defect chalcopyrite HgGa2S4 by DFT (r2SCAN) => specific isochoric heat capacity c_v at T = 298 K 0.336 kJ/(kg K)
NaHoS2 (space group R-3m) by DFT (r2SCAN) => rms thermal displacement of Na atoms parallel to c at 298 K 0.120 Å, rms thermal displacement of Na atoms normal to the c axis at 298 K 0.133 Å, rms thermal displacement of Ho atoms parallel to c at 298 K 0.096 Å, rms thermal displacement of Ho atoms normal to the c axis at 298 K 0.078 Å, rms thermal displacement of S atoms parallel to c at 298 K 0.091 Å, rms thermal displacement of S atoms normal to the c axis at 298 K 0.086 Å
ZnBe3O4 (space group I-42m) by DFT (r2SCAN) => refractive index n_⊥ for polarisation normal to c 1.805, refractive index for light polarized along the c axis 1.801
RbLi2Ga2(BO3)3 (space group P2/c) by DFT (r2SCAN) => root-mean-square displacement of oxygen atoms along a at 298 K 0.130 Å, root-mean-square displacement of oxygen atoms along b at 298 K 0.091 Å, rms thermal displacement of O atoms parallel to c at 298 K 0.108 Å
α-LiGaSiO4 by DFT (r2SCAN) => strongest infrared line wavenumber 914 cm-1, integrated molar absorption coefficient of the strongest IR band 793 km/mol, total IR intensity 4332 km/mol, highest polar LO phonon frequency 1054 cm-1
ordered GeTe0.75Se0.25 (space group R3m) by r²SCAN+rVV10 => avg. on-site spring constant k of Ge 64 N/m, avg. on-site spring constant k of Te 77 N/m, avg. on-site spring constant k of Se 79 N/m
CuS2F (space group C2221), mobile electrons by HSE06+SOC => S (300 K, doping 1e+18 cm⁻³) -2 uV/K, S (300 K, doping 1e+19 cm⁻³) -2 uV/K, S (300 K, doping 1e+20 cm⁻³) -3 uV/K, S (300 K, doping 1e+21 cm⁻³) -10 uV/K
delafossite CuAlO2 (space group R-3m) by DFT (r2SCAN) => temperature coefficient of the band gap at 300 K -0.36 meV/K, zero-point renormalisation (ZPR) of E_g -312 meV, vibrational correction to the energy gap at 300 K including zero-point motion -375 meV, ΔE_g (0 K → 300 K) -63 meV, ⟨ε_∞⟩ 5.30 [experiment: electronic permittivity 5.1 (single crystal, in the basal plane, fit to refractive-index dispersion from interference fringes)]
Sr2Ru3O8 (space group C2/m) by DFT (r2SCAN) => phonon free energy at 50 K 63 meV/atom, phonon free energy at 100 K 61 meV/atom, phonon free energy at 200 K 51 meV/atom, phonon free energy at 298 K 34 meV/atom, phonon free energy at 600 K -55 meV/atom, phonon free energy at 1000 K -230 meV/atom
wurtzite AlN (space group P63mc) by DFT (r2SCAN) (remark: signs depend on the cell's orientation) => piezoelectric coefficient e15 -0.31 C/m², piezoelectric coefficient e31 -0.59 C/m², piezoelectric coefficient e33 1.51 C/m² [experiment: piezoelectric coefficient e15 -0.48 C/m² (hexagonal), piezoelectric coefficient e31 -0.58 C/m² (wurtzite), piezoelectric coefficient e33 1.55 C/m² (hexagonal)]
Ag2Te4O11 (space group P-1) by r²SCAN+SOC (remark: The holes are so heavy that they may hop rather than move in bands, which the calculation assumes) => intrinsic conductivity normalised by the scattering time τ along the axis of highest σ at 900 K 0.00019 ×10¹⁸ per Ω m s, undoped electrical conductivity over relaxation time along the second principal axis at 900 K 9.6e-05 ×10¹⁸ per Ω m s, undoped conductivity-to-relaxation-time ratio in the third most conductive principal direction at 900 K 5.7e-05 ×10¹⁸ per Ω m s
Sr2BiSbO6 (space group C2/m), mobile electrons by HSE06+SOC => maximum PF/τ at 300 K 8.9 ×10¹⁰ W/(m K² s), maximum PF/τ at 600 K 28 ×10¹⁰ W/(m K² s), maximum PF/τ at 900 K 45 ×10¹⁰ W/(m K² s)